First-principles data

crystal & symmetry & case & method & remark & highest phonon wavenumber at q = 0 (without LO–TO splitting) [cm^-1] & experiment \\
\hline
Mg2O7Sb2 & C2/m, monoclinic & - & SevenNet-0 (machine-learned potential) & without LO-TO splitting & 880 & - \\
Co4Ga3V & I4/mmm, tetragonal & - & PET-OMat-S (machine-learned potential) & without LO-TO splitting & 281 & - \\
C2H8FN4O4P & Cc, monoclinic & at 1.5 GPa & r2SCAN+D3(BJ) & without LO-TO splitting & 3631 & - \\
CO2 & P4_2/mnm, tetragonal & at 4 GPa & rVV10 & without LO-TO splitting & 2284 & CO2 (alpha-CO2 (cubic), Pa-3): highest zone-centre phonon 2344 cm⁻¹ (film, 65 K, infrared transmission spectroscopy) \\
CoSi2TaZr & I-4m2, tetragonal & - & SevenNet-l3i5 (machine-learned potential) & without LO-TO splitting & 460 & - \\
CrN3NbTi & P3m1, trigonal & - & SevenNet-0 (machine-learned potential) & without LO-TO splitting & 619 & - \\
Co2CuAl4 & R-3m & - & SevenNet-0 (machine-learned potential) & without LO-TO splitting & 296 & - \\
Fe2MnNi & Fm-3m, cubic & - & SevenNet-l3i5 (machine-learned potential) & without LO-TO splitting & 278 & - \\
Ac2SeTeF2 & P-3m1 & - & DFT (PBEsol) & without LO-TO splitting & 271 & - \\
AuO3Pr & R-3c, rhombohedral & - & SevenNet-0 (machine-learned potential) & without LO-TO splitting & 428 & - \\
Ba2BiI & R-3m, rhombohedral & - & DFT (PBEsol) & without LO-TO splitting & 102 & - \\
In2N3Sc & P3m1, trigonal & - & PET-OMat-S (machine-learned potential) & without LO-TO splitting & 617 & - \\
MgCu2-type Al2La & - & - & MACE-MPA-0 (machine-learned potential) & without LO-TO splitting & 279 & - \\
GaLaPdSi & Cmcm, orthorhombic & - & r2SCAN meta-GGA & without LO-TO splitting & 307 & - \\
LiNbRuSi & F-43m & - & r2SCAN meta-GGA & without LO-TO splitting & 474 & - \\
Mn5Ni2PdPt2 & P4/mmm, tetragonal & - & MACE-MPA-0 (machine-learned potential) & without LO-TO splitting & 242 & - \\
Ge3PbS4 & Pmmm, orthorhombic & - & SevenNet-0 (machine-learned potential) & without LO-TO splitting & 233 & - \\
Ga2In5N7 & R3m, rhombohedral & - & SG4 & without LO-TO splitting & 658 & - \\
C5H4Br2OS2 & C2/c, monoclinic & at 1 GPa & r2SCAN+D3(BJ) & without LO-TO splitting & 3206 & - \\
BeCaO2 & I-42d & - & DFT (PBEsol) & without LO-TO splitting & 689 & - \\
AlGaInPtSc4 & R3m, rhombohedral & - & MACE-MPA-0 (machine-learned potential) & without LO-TO splitting & 254 & - \\
marcasite FeS2 & Pnnm, orthorhombic & - & DFT (PBEsol) & without LO-TO splitting & 482 & highest zone-centre phonon 455 cm⁻¹ (Raman scattering) \\
Cu4Zn5 & I4/mmm, tetragonal & - & PET-MAD-S 1.6 (machine-learned potential) & doubtful: it relaxed to a cell whose proportions differ from the given one's by over 8%; without LO-TO splitting & 207 & - \\
Ag3NbSeTe3 & R3m & - & r2SCAN meta-GGA & without LO-TO splitting & 279 & - \\
AgNi4Pd & F-43m, cubic & - & SevenNet-l3i5 (machine-learned potential) & without LO-TO splitting & 360 & - \\
Au2Lu & P6/mmm, hexagonal & - & vdW-DF-cx & without LO-TO splitting & 166 & - \\
CaHfN2 & P4/nmm, tetragonal & - & PET-OMat-S (machine-learned potential) & without LO-TO splitting & 731 & - \\
Ge7Si & P-4m2, tetragonal & +1% uniaxial strain along [100] & DFT (PBEsol) & without LO-TO splitting & 384 & - \\
FeIr2Mg & Fm-3m, cubic & - & DFT (PBEsol) & without LO-TO splitting & 360 & - \\
Mn3AlB4 & Pmmm & - & SevenNet-l3i5 (machine-learned potential) & doubtful: it relaxed to a cell whose proportions differ from the given one's by over 8%; without LO-TO splitting & 874 & - \\
C8H20AsLiO4 & C2/c, monoclinic & at 9 GPa & rVV10 & without LO-TO splitting & 3124 & - \\
Co2Fe4MnPt & I4/mmm, tetragonal & - & DFT (PBEsol) & without LO-TO splitting & 319 & - \\